Computed values

We ran r²SCAN+rVV10 with HSE06 band edges on N on S's site in RbSbS2 (P-1) (site 2i at 0.29 0.38 0.62) and found that its (0/−) acceptor level above the valence band is 0.99 eV and its (0/−) acceptor level below the conduction band is 1.70 eV. We ran r²SCAN with HSE06 band edges on Te vacancy in Cu2ZnSiTe3S (Cm) (site 4b at 0.12 0.24 0.73, in the growth that favours it most) (remark: further charges may be stable) and found that its defect formation energy ΔHD,q (q = 0, EF = EV) is 2.15 eV. We ran r²SCAN with HSE06 band edges on a Co dopant on a Zn site in ZnGa2S4 (zinc thiogallate) (#111) (remark: further charges may be stable) and found that its luminescence band width at room temperature for capture of an electron by the defect with charge +1 is 0.32 eV. When the Ge–O complex (Ge_Si–O_N) in β-silicon nitride is calculated with HSE (remark: the host may rearrange around O_N(-1)), the E_bind ((Ge_Si-O_N)⁻ from Ge_Si⁰ + O_N⁻, energy cost of separating the pair) is 2.01 eV. We ran HSE on a BaLaBi2S6(0 1 0) slab (#14) (terminated by 2 S over LaBi, from the bulk band edges) and found that its electron affinity (EA) is 3.9 eV. We ran HSE on a configurationally random alloy of GdxBi1−xVO4 (x = 0.5) (#141) and found that its calculated band gap Eg is 4.2 eV. In the lab, undoped Gd0.5Bi0.5VO4 (alloy, I41/amd) shows a band gap of 2.6 eV (diffuse reflectance). When interstitial F in Ag2TiF6 (P42/mnm) is calculated with r²SCAN with HSE06 band edges (remark: further charges may be stable; Its formation energy is below zero at every Fermi level, so either the crystal takes up this defect in bulk, or a competing phase that would limit it isn't listed), the no. of unpaired e⁻ (charge 0) is 1 and the no. of unpaired e⁻ (charge -1) is 0.00. We ran r²SCAN with HSE06 band edges on a C dopant on an In site in MgZrIrIn (#216) and found that its (0/−) acceptor level above the valence band is 0.03 eV and its (0/−) acceptor level below the conduction band is 1.07 eV. We ran HSE on the (100) surface of C2H3KS3 (P21/c) (ending in H over 2 H, C and 2 S, from the bulk band edges) and found that its electron affinity (EA) is 2.2 eV. We ran r²SCAN on a small electron polaron in Mg2AsN3 (#36) (remark: no self-trapped carrier was found) and found that its E_trap is 0.00 eV. We ran r²SCAN with HSE06 band edges on a N dopant on a Te site in LaCuTeS (#14) (in the growth that favours it most) and found that its formation energy ΔEf with the Fermi level at the center of the bandgap is 3.15 eV. We ran r²SCAN on a neutral missing Cr atom in Cr2GaC (chromium gallium carbide) (#194) (Cr-rich) and found that its unrelaxed defect formation energy is 2.56 eV and its Δμ_tot is 2.6 μ_B. We ran r²SCAN with HSE06 band edges on a La dopant on a Ca site in CaLu2O4 (#62) (in the growth that favours it most) (remark: further charges may be stable) and found that its formation energy ΔEf with the Fermi level at the center of the bandgap is -1.57 eV. We ran r²SCAN on a Ca3Pd2P4(0 0 1) slab (#12) (terminated by P over Ca) and found that its outward relaxation of surface P atoms relative to the slab center is -0.16 Å. We ran r²SCAN+rVV10 on a random alloy of SrMg2Sb0.476As1.524 (P-3m1) and found that its heat of formation is -1.1 eV/atom. We ran r²SCAN on a Ce2N2Se(01-11) slab (#164) (terminated by N over Ce, from the bulk band edges) and found that its E_vac − E_VBM is 5.0 eV. We ran HSE on a Na interstitial in α-quartz silica (#154) (remark: the host may rearrange around Na_i(-1)) and found that its (+/−) transition level above the valence band is 6.78 eV and its (+/−) transition level below the conduction band is 1.00 eV. When the (0001) surface of TaS2 (R-3m) (ending in S over Ta) is calculated with r²SCAN+rVV10, the outward relaxation of surface S atoms relative to the slab center is 0.03 Å. We ran r²SCAN with HSE06 band edges on a Si dopant on an Al site in AlF3 (aluminium fluoride) (#129) (site 2c at 0.25 0.25 0.09) and found that its (+/−) transition level above the valence band is 7.94 eV and its (+/−) transition level below the conduction band is 2.09 eV. We ran r²SCAN with HSE06 band edges on interstitial Al in GaAl3N4 (#31) (remark: further charges may be stable) and found that its no. of unpaired e⁻ (charge +3) is 0.00, its no. of unpaired e⁻ (charge +1) is 0.00, its no. of unpaired e⁻ (charge 0) is 1 and its no. of unpaired e⁻ (charge -1) is 0.00. We ran r²SCAN+U on a configurationally random alloy of CoxZn1−xPtF6 (x = 0.5) (#148) and found that its heat of formation is -1.9 eV/atom. When a Eu2PI(10-11) slab (#166) (terminated by half a layer of I over Eu) is calculated with r²SCAN+rVV10, the electron work function is 2.6 eV. We ran r²SCAN on a Sc5BSe4(1 0 1) slab (#87) (terminated by half a layer of Sc over Se) and found that its electron work function is 3.3 eV. We ran HSE on a Zn dopant on a Cu site in AgCu2PS4 (#31) (remark: further charges may be stable) and found that its (+/−) transition level above the valence band is 1.99 eV and its (+/−) transition level below the conduction band is 0.44 eV. When 6H-perovskite Ba3YRu2O9 is calculated with r²SCAN, the net magnetization is 0.0 Bohr magnetons per atom. We ran r²SCAN on a random alloy of Al0.25Mn0.75B2 (P6/mmm) and found that its heat of formation is -0.2 eV/atom. We ran r²SCAN+rVV10 with HSE06 band edges on a Mg dopant on a Ga site in GaAlTe3 (#9) (in the growth that favours it most) and found that its formation energy ΔEf with the Fermi level at the center of the bandgap is 0.36 eV. We ran HSE on a Ti2Ni2GaSb(1 0 1) slab (#122) (terminated by TiSb over Ni and TiGa, from the bulk band edges) and found that its electron affinity (EA) is 4.0 eV. When a (0 0 1) slab of alumotantite (aluminum tantalate) (terminated by 2 O over AlTa, from the bulk band edges) is calculated with r²SCAN, the E_vac − E_VBM is 8.1 eV. We ran r²SCAN on a Ruddlesden-Popper SrLa2Al2O7(1 0 3) slab (terminated by half a layer of Sr over O, from the bulk band edges) and found that its E_vac − E_VBM is 4.8 eV. We ran r²SCAN on a Ba5SrAu5(1 0 1) slab (#12) (terminated by Ba5SrAu5 over Ba5SrAu5) and found that its surface energy is 0.4 J m⁻². When O on Se's site in RbBSe3 (P21/c) (site 4e at 0.04 0.69 0.86, in the growth that favours it most) is calculated with r²SCAN+rVV10 with HSE06 band edges (remark: further charges may be stable), the defect formation energy ΔHD,q (q = +1, EF = EV) is 0.78 eV and the defect formation energy ΔHD,q (q = 0, EF = EV) is 0.90 eV.